{"compound": "Co2Ni3Cu", "space_group": "P4/mmm", "method": "MS0", "calculated band-gap energy [eV]": 0.00}
{"compound": "Be2HgZnS4", "space_group": "Cm", "system": "(010) surface plane, 7.3 Å slab", "method": "PBEsol", "calculated band-gap energy [eV]": 2.33}
{"compound": "ZrTeS4", "space_group": "C2/m", "system": "2D slab, layer count 3", "method": "r²SCAN+D3(BJ)", "calculated band-gap energy [eV]": 1.21}
{"compound": "Al2SiSe", "space_group": "I-42d", "method": "HSE06", "calculated band-gap energy [eV]": 1.80}
{"compound": "Y3Ag2Al", "space_group": "P-3m1", "system": "(10-10) surface plane, 4.4 Å slab", "method": "HSE06", "calculated band-gap energy [eV]": 0.00}
{"compound": "NaO (sodium peroxide)", "space_group": "Immm", "method": "HSEsol", "calculated band-gap energy [eV]": 3.85}
{"compound": "Ag2Au6InSb", "space_group": "C2", "method": "PBEsol", "calculated band-gap energy [eV]": 0.00}
{"compound": "Ru2Ni3Al5", "space_group": "Cmmm", "system": "(100) surface plane, 8.1 Å slab", "method": "PBEsol", "calculated band-gap energy [eV]": 0.00}
{"compound": "YWN2", "space_group": "Pnma", "system": "(001) surface plane, 5.2 Å slab", "method": "PBEsol", "calculated band-gap energy [eV]": 0.00}
{"compound": "Ba2ZnIn", "system": "slab model of the (110) surface, approximately 14 Å thick, with Ca on the outermost Ba sites", "method": "r2SCAN", "calculated band-gap energy [eV]": 0.00}
{"compound": "NbMoSi", "space_group": "P-62m", "system": "(10-10) surface plane, 17.9 Å slab", "method": "r²SCAN+SOC", "calculated band-gap energy [eV]": 0.00}
{"compound": "Nb5IrRh4", "space_group": "P4/mmm", "system": "(101) surface, 5.6 Å film", "method": "HISS", "calculated band-gap energy [eV]": 0.00}
{"compound": "ZrSe2I2", "space_group": "C2/m", "system": "2D slab, layer count 2", "method": "rVV10", "calculated band-gap energy [eV]": 1.16}
{"compound": "Nb2WRh3Al6", "space_group": "Cmmm", "method": "MS-PBEl", "calculated band-gap energy [eV]": 0.00}
{"compound": "Ga2S2Te", "space_group": "I41md", "method": "r²SCAN+D3(BJ)", "calculated band-gap energy [eV]": 2.50}
{"compound": "Cs2LiIrBr6", "space_group": "P-3m1", "system": "(11-20) surface, 14.9 Å film", "method": "HSE06", "calculated band-gap energy [eV]": 2.99}
{"compound": "CdPbP2", "space_group": "I-42d", "method": "HSE06", "calculated band-gap energy [eV]": 0.18}
{"compound": "ScInAl2N4", "space_group": "P3m1", "method": "HSEsol", "calculated band-gap energy [eV]": 2.80}
{"compound": "RhCu5", "space_group": "P4/mmm", "method": "HSE06", "calculated band-gap energy [eV]": 0.00}
{"compound": "Rb2MgCl2Br2", "space_group": "I4/mmm", "system": "(100) surface plane, 7.5 Å slab", "method": "PBEsol", "calculated band-gap energy [eV]": 3.67}
{"compound": "Li9BiSb2", "space_group": "Immm", "system": "(001) surface, 6.9 Å film", "method": "GW (G0W0@r²SCAN)", "calculated band-gap energy [eV]": 1.50}
{"compound": "Cs2Rb2Ag2PAs", "space_group": "Pm", "method": "PBEsol", "calculated band-gap energy [eV]": 1.00}
{"compound": "KBaSb", "space_group": "F-43m", "system": "(110) surface plane, 14.4 Å slab", "method": "HISS", "calculated band-gap energy [eV]": 1.40}
{"compound": "V2Co", "space_group": "I4/mcm", "method": "HSE06", "calculated band-gap energy [eV]": 0.00}
{"compound": "CaAuAs", "space_group": "P63mc", "system": "(11-20) surface, 8.8 Å film", "method": "PBEsol", "calculated band-gap energy [eV]": 0.57}
{"compound": "CaMnIrGe2", "space_group": "I-4m2", "method": "HSE06", "calculated band-gap energy [eV]": 0.00}
{"compound": "TaRuSi", "space_group": "Pnma", "system": "(010) surface plane, 3.8 Å slab", "method": "PBEsol", "calculated band-gap energy [eV]": 0.00, "lab value": "bulk TaRuSi (Ima2): band gap 0 eV (a metal, no gap)"}
{"compound": "BaPt2Al2", "space_group": "P4/nmm", "system": "(100) surface plane, 8.9 Å slab", "method": "HSE03+SOC", "calculated band-gap energy [eV]": 0.00}
{"compound": "orthorhombic magnesium tin nitride", "method": "HSE06", "calculated band-gap energy [eV]": 2.32, "lab value": "MgSnN2 (alloy, Fm-3m): band gap 2.3 eV"}
{"compound": "Ge3Si", "space_group": "Pmc21", "system": "(010) surface plane, slab thickness 6.9 Å, H-passivated", "method": "HSE12", "calculated band-gap energy [eV]": 1.96}
{"compound": "YbPd2Si", "space_group": "Pnma", "system": "(010) surface plane, 6.9 Å slab", "method": "HSE06", "calculated band-gap energy [eV]": 0.00}
{"compound": "Ta2Pt", "space_group": "I4/mcm", "method": "HSE06", "calculated band-gap energy [eV]": 0.00}